Computed values

tetragonal Na2WF6 [P4_2/mnm, #136] was studied in r2SCAN+U, where its calculated direct band gap equals 2.42 eV and its calculated electronic band gap Eg with SOC included equals 2.26 eV.
tetragonal Sr4Bi2O [I4mm, #107] was studied in HSE06, where its calculated direct band gap equals 1.60 eV, its calculated electronic band gap Eg with SOC included equals 0.88 eV and its calculated minimum vertical band gap in the presence of SOC equals 1.05 eV.
pentahydrite (MgSO4·5H2O) was studied in HSE06, where its calculated direct band gap equals 7.47 eV and its calculated electronic band gap Eg with SOC included equals 7.42 eV.
tetragonal Rb2SiCl5F [I4mm, #107] was studied in HSE06, where its calculated direct band gap equals 5.00 eV and its calculated electronic band gap Eg with SOC included equals 4.99 eV.
monoclinic K2MnHf2Se6 [C2/m, #12] was studied in HSE06, where its calculated direct band gap equals 2.07 eV and its calculated electronic band gap Eg with SOC included equals 2.03 eV.
TlHg3Cl7 [C2/m] was studied in HSE06, where its calculated direct band gap equals 3.82 eV, its calculated electronic band gap Eg with SOC included equals 3.20 eV and its calculated minimum vertical band gap in the presence of SOC equals 3.78 eV.
Within HSE06, monoclinic AgAuP3 [C2/m, #12] is found to have a calculated direct band gap of 1.44 eV, a calculated electronic band gap Eg with SOC included of 0.55 eV and a calculated minimum vertical band gap in the presence of SOC of 1.37 eV.
trigonal Mg2In2Se4S [P-3m1, #164] was studied in HSE06, where its calculated direct band gap equals 1.67 eV, its calculated electronic band gap Eg with SOC included equals 1.54 eV and its calculated minimum vertical band gap in the presence of SOC equals 1.54 eV.
orthorhombic KSr2NbO5 [Immm, #71] was studied in HSE06, where its calculated direct band gap equals 4.36 eV and its calculated electronic band gap Eg with SOC included equals 4.29 eV.
Within HSE06, Tl5AcS4 [C2/m] is found to have a calculated direct band gap of 1.87 eV, a calculated electronic band gap Eg with SOC included of 0.88 eV and a calculated minimum vertical band gap in the presence of SOC of 1.64 eV.
monoclinic KNaPaTe3 [P2_1/m, #11] was studied in HSE06, where its calculated direct band gap equals 1.95 eV.
Within r2SCAN+rVV10, monoclinic C18H32CdN6O8 [C2, #5] is found to have a calculated direct band gap of 5.09 eV.
AcCuIrO5 [P-1] was studied in HSE06, where its calculated direct band gap equals 1.50 eV.
Within HSE06, hexagonal Pb3Cd3(BO3)4 [P6_3/m, #176] is found to have a calculated direct band gap of 3.99 eV, a calculated electronic band gap Eg with SOC included of 3.74 eV and a calculated minimum vertical band gap in the presence of SOC of 3.93 eV.
Ca2MgRhO6 [C2/m] was studied in HSE06, where its calculated direct band gap equals 1.30 eV.
trigonal Rb3SrCd2F9 [P-3m1, #164] was studied in HSE06, where its calculated direct band gap equals 6.17 eV and its calculated electronic band gap Eg with SOC included equals 6.16 eV.
Within HSE06, Na3BiNp2Se6 [C2/m] is found to have a calculated direct band gap of 2.48 eV.
trigonal K4Zr5O12 [P-3m1, #164] was studied in HSE06, where its calculated direct band gap equals 4.64 eV and its calculated electronic band gap Eg with SOC included equals 4.64 eV.
Ca2PtN2 [I4/mmm] was studied in HSE06, where its calculated direct band gap equals 1.32 eV.
La3GdCu2O8 [P4mm] was studied in HSE06, where its calculated direct band gap equals 2.61 eV.
Within GW (G0W0 from r2SCAN), cubic AlSb is found to have a calculated direct band gap of 2.52 eV, a quasiparticle weight at the valence band maximum of 0.78, a Z(CBM) of 0.79, a calculated electronic band gap Eg with SOC included of 1.78 eV and a calculated minimum vertical band gap in the presence of SOC of 2.32 eV. Experiment gives AlSb (F-43m) a smallest direct gap of 2.3 eV (300 K) and a band gap of 1.6 eV (zincblende, 0 K).
monoclinic Mg3CrHf2N6 [C2/m, #12] was studied in HSE06, where its calculated direct band gap equals 0.49 eV.
Within HSE06, monoclinic Ba2CuMn2F14 [C2/c, #15] is found to have a calculated direct band gap of 3.85 eV.
Within HSE06, Ti3SnO8 [Immm] is found to have a calculated direct band gap of 3.38 eV, a calculated electronic band gap Eg with SOC included of 3.38 eV and a calculated minimum vertical band gap in the presence of SOC of 3.38 eV.
ZnGeO3 ilmenite was studied in GW (G0W0 from r2SCAN), where its calculated direct band gap equals 5.19 eV, its quasiparticle weight at the valence band maximum equals 0.79, its Z(CBM) equals 0.84, its calculated electronic band gap Eg with SOC included equals 4.97 eV and its calculated minimum vertical band gap in the presence of SOC equals 5.19 eV.
cubic YCu4Co3O12 [Im-3, #204] was studied in HSE06, where its calculated direct band gap equals 2.20 eV.
monoclinic K2CeAcO4 [P2/m, #10] was studied in HSE06, where its calculated direct band gap equals 2.78 eV.
Within r2SCAN, FeGeSe [P21/c] is found to have a calculated direct band gap of 0.64 eV.
Within HSE06, RbGe3As3 [Pnma] is found to have a calculated direct band gap of 1.34 eV and a calculated electronic band gap Eg with SOC included of 1.22 eV.
K3In3OsO8 [R-3m] was studied in r2SCAN, where its calculated direct band gap equals 0.57 eV and its calculated electronic band gap Eg with SOC included equals 0.21 eV.
Within HSE06, Ca2ZnN2 [I4/mmm] is found to have a calculated direct band gap of 1.97 eV and a calculated electronic band gap Eg with SOC included of 1.64 eV. Experimentally, it has a smallest direct gap of 1.9 eV (crystalline Ca2ZnN2, powder) and a band gap of 1.6 eV (crystalline Ca2ZnN2, powder).
tetragonal Ba4H4ICl3 [P4mm, #99] was studied in HSE06, where its calculated direct band gap equals 4.14 eV, its calculated electronic band gap Eg with SOC included equals 4.10 eV and its calculated minimum vertical band gap in the presence of SOC equals 4.10 eV.